Computed values

Task: estimate the r2SCAN result for trigonal AlBNSb (space group P3m1, trigonal).
Answer: bulk modulus 122 GPa

Q: What does PET-OMat-S (machine-learned potential) give for hexagonal FeCo2Pd (space group P-6m2, hexagonal)?
A: The bulk modulus is 159 GPa.

Q: What does PET-MAD-S 1.6 (machine-learned potential) give for orthorhombic ordered Ti0.5Hf0.5Se2 (space group Imma, orthorhombic)?
A: The bulk modulus is 44 GPa.

Q: What does PET-MAD-S 1.6 (machine-learned potential) give for rhombohedral SnPbSi6 (space group R3m, rhombohedral)?
A: The bulk modulus is 69 GPa.

Task: estimate the SevenNet-0 (machine-learned potential) result for orthorhombic GaB3As4 (space group Pmm2, orthorhombic).
Answer: bulk modulus 100 GPa

Q: What does PET-OMat-S (machine-learned potential) give for rhombohedral BiRuO3 (space group R3c, rhombohedral)?
A: The bulk modulus is 145 GPa.

Q: What does LDA give for CdZn2Te3 (space group P3m1)?
A: The bulk modulus is 51 GPa.

Task: estimate the MACE-MPA-0+D3(BJ) (machine-learned potential) result for CaSO4 (space group F-43m).
Answer: bulk modulus 45 GPa
When CaSO4 (Cmcm) is measured, the bulk modulus is 54.9 GPa (295 K, Voigt-Reuss-Hill average of measured elastic constants).

Q: What does MACE-MPA-0 (machine-learned potential) give for cubic PbO (lead monoxide) (space group Fm-3m, cubic)?
A: The bulk modulus is 94 GPa.
Experiment gives PbO (massicot, Pbcm) a bulk modulus of 23 GPa (isothermal).

Q: What does PET-OMat-S (machine-learned potential) give for Mn6NiAlC2 (space group P4/mmm)?
A: The bulk modulus is 109 GPa.

Task: estimate the Stillinger-Weber (force field) result for tetragonal ordered HgS0.6Te0.4 (space group I-4m2, tetragonal).
Answer: bulk modulus 54 GPa

Task: estimate the optB88-vdW result for trigonal GeSSe (space group P3m1, trigonal).
Answer: bulk modulus 38 GPa

Q: What does PBE give for monoclinic LiPSe2 (space group Cc, monoclinic)?
A: The bulk modulus is 19 GPa.

Task: estimate the PET-OMat-S (machine-learned potential) result for trigonal Al2NP (space group P3m1, trigonal).
Answer: bulk modulus 112 GPa

Task: estimate the MACE-MPA-0 (machine-learned potential) result for trigonal CoCuIn (space group P3m1, trigonal).
Answer: bulk modulus 118 GPa

Task: estimate the PBE+D3(BJ) result for cubic ordered GaAs0.75P0.25 (space group P-43m, cubic).
Answer: bulk modulus 71 GPa

Q: What does GFN1-xTB (tight binding) give for Sn4Si3C (space group Pm)?
A: The bulk modulus is 113 GPa.

Task: estimate the PET-OMat-S (machine-learned potential) result for trigonal Ru3Ir2Co (space group P-3m1, trigonal).
Answer: bulk modulus 279 GPa

Task: estimate the PBEsol result for tetragonal NaMgAs (space group P4/nmm, tetragonal).
Answer: bulk modulus 35 GPa

Q: What does PET-MAD-S 1.6+D3(BJ) (machine-learned potential) give for trigonal ordered InSe0.25S0.75 (space group P3m1, trigonal)?
A: The bulk modulus is 32 GPa.

Task: estimate the MACE-MPA-0 (machine-learned potential) result for tetragonal AlNO4 (space group I-4, tetragonal).
Answer: bulk modulus 66 GPa

Task: estimate the MACE-MPA-0 (machine-learned potential) result for monoclinic CoAu2AgSn4 (space group P2/m, monoclinic).
Answer: bulk modulus 74 GPa

Q: What does EAM (force field) give for hexagonal Co2AgCu (space group P-6m2, hexagonal)?
A: The bulk modulus is 141 GPa.

Q: What does SevenNet-0 (machine-learned potential) give for trigonal InB3Al2N6 (space group P3m1, trigonal)?
A: The bulk modulus is 194 GPa.

Task: estimate the revPBE+D3(BJ) result for orthorhombic Al3AsSb2 (space group Imm2, orthorhombic).
Answer: bulk modulus 62 GPa

Task: estimate the LDA result for LiCdF3 (space group Pm-3m).
Answer: bulk modulus 83 GPa

Q: What does PET-OMat-S (machine-learned potential) give for monoclinic Zr3CN2 (space group C2/m, monoclinic)?
A: The bulk modulus is 234 GPa.

Task: estimate the rigid-ion Morse (force field) result for trigonal Ba2SrTi3O9 (space group P3m1, trigonal) (remark: doubtful).
Answer: bulk modulus 164 GPa

Q: What does PET-OMAD-S (machine-learned potential) give for Zr3Si3N8 (space group R3)?
A: The bulk modulus is 158 GPa.

Q: What does PET-MAD-S 1.6 (machine-learned potential) give for wurtzite gallium(III) phosphide?
A: The bulk modulus is 80 GPa.
When GaP (F-43m) is measured, the bulk modulus is 88.8 GPa (single crystal, 300 K, from single-crystal elastic constants).

Q: What does r2SCAN+D3(BJ)-ATM give for trigonal ordered In0.25Ga0.75Te0.25Se0.75 (space group P3m1, trigonal)?
A: The bulk modulus is 27 GPa.

Q: What does PBE give for tetragonal B4Sb2AsP (space group P-42m, tetragonal)?
A: The bulk modulus is 118 GPa.